Calculated properties

| formula | space group | case | method | remark | result | measured |
|---|---|---|---|---|---|---|
| nickel hafnium antimonide (Ni2HfSb) | P63/mmc | (10-12) slab | PET-MAD | - | non-dissociative H2 adsorption energy for structures optimised and evaluated with a machine-learning interatomic potential -0.40 eV | - |
| barium scandium oxide (Ba4Sc3O10) | I4/mmm | - | r²SCAN | - | elongation ratio of the Wulff shape 1; flatness of the minimum-surface-energy crystal shape 1.32; average surface energy of the equilibrium crystal shape 0.648 J/m^2; energy of formation of a 5 nm nanocrystal -2.945 eV atom⁻¹; sphericity of the Wulff shape 0.89 | - |
| α-WC(30-31) slab | - | - | r²SCAN | - | surface energy per unit area 4.01 J/m^2 | WC (P-6m2): mean surface energy = 2.8 J/m² |
| BaCu2Se2 | I4/mmm | - | HSE | - | calculated smallest direct gap 1.22 eV; calculated E_gap with SO coupling 1.16 eV | BaCu2Se2 (Pnma): band gap = 1.8 eV (powder, 295 K, diffuse reflectance) |
| HfMoN2 | Pnma | - | r²SCAN | - | density 11.59 g/cm³; decomposition energy ΔEd (compound minus competing phases) 17 meV/atom; E_coh 6.65 eV atom⁻¹; total density of states (TDOS) at EF 0.25 per eV per atom | - |
| LiCu3S3 | R3m | - | r²SCAN | - | volume per atom 18.2 Å³ per atom | - |
| NiPdSi2 | Pmc21 | - | r²SCAN | - | heat of formation -0.48 eV atom⁻¹ | - |
| MgAg2Zn | Fm-3m | (110) surface | r2SCAN+rVV10 | - | work function 4.40 eV | - |
| Zr8N7 | C2/m | - | the RPA on formation and cohesion (on r2SCAN's orbitals) | from hcp Zr | formation energy from exact exchange plus RPA correlation (EXX+RPA) -1.75 eV atom⁻¹ | - |
| zinc scandium nitride (ZnSc3N2) | P63/mmc | - | r²SCAN | - | maximum on-site magnetic moment 0.03 Bohr magnetons; saturation magnetization 0.02 T; absolute DOS spin polarization at EF 27 % | - |
| ordered Sr0.75Ca0.25O | Pm-3m | - | PBE0 | - | static dielectric constant ε0 34.9 | - |
| magnesium chromium selenide (MgCr2Se4) | Fd-3m | - | r²SCAN | - | volume per atom 21.9 Å³ per atom | - |
| RhAsSe | P213 | - | HSE | - | calculated band-gap energy 1.50 eV | - |
| sphalerite-type CdTe(331) slab | - | - | r2SCAN+rVV10 | may be polar | surface energy per unit area 0.49 J/m^2 | - |
| titanium aluminum oxide (Ti2AlO) | P63/mmc | - | r²SCAN | - | B0 168 GPa | - |
| Ni13Al4Sb2Si2O28 | C2/m | - | r2SCAN+U | - | B0 172 GPa | - |